{"compound": "CsCl-type MgAu", "system": "(110) face, 11.5 Å thick film", "method": "LDA", "work function [eV]": 4.12}
{"compound": "monoclinic zirconium(IV) oxide", "method": "PBEsol", "lattice constant a [Å]": 5.116, "lattice constant b [Å]": 5.201, "lattice constant c [Å]": 5.284, "density [g/cm³]": 5.905, "mean distance to the nearest neighbour [Å]": 2.078, "β of the conventional cell [°]": 99.59, "experiment": "a = 5.148, b = 5.203, c = 5.316 Å (on the paper's own axes), density 5.89 g/cm³ (baddeleyite)"}
{"compound": "Al3GaO6", "space_group": "R-3", "system": "neutral Ga vacancy, 40-atom cell", "method": "r2SCAN+rVV10", "net spin moment of the cell [μB]": 3, "largest spin moment on one atom [μB]": 0.306}
{"compound": "Pb2ZrTiO6 (lead zirconate titanate 50/50)", "space_group": "I4/m, #87", "method": "PBE", "formation energy [eV/atom]": -2.36}
{"compound": "m-hafnium(IV) oxide", "system": "(010) face, 7.8 Å thick film", "method": "HSE06@PBE", "electron affinity [eV]": 1.61, "experiment": "HfO2 (phase not stated): electron affinity 2.7 eV"}
{"compound": "MgSnN2 (magnesium tin nitride)", "space_group": "P3m1, #156", "system": "(11-20) face, 5.2 Å thick film", "method": "HSE03", "computed band gap [eV]": 0.88, "experiment": "bulk MgSnN2 (alloy, Fm-3m): band gap 2.3 eV"}
{"compound": "Cd2S5Zn3", "space_group": "Cm, #8", "system": "B dopant on a Zn site (site 2 of 3), 1 in 9", "method": "PET-OMat-S (machine-learned potential)", "substitution energy [eV]": 2.95}
{"compound": "Ti2N2ClBr", "space_group": "R3m, #160", "system": "2D slab, 2-layer stack", "method": "LDA", "remark": "doubtful", "ionization energy [eV]": 5.45}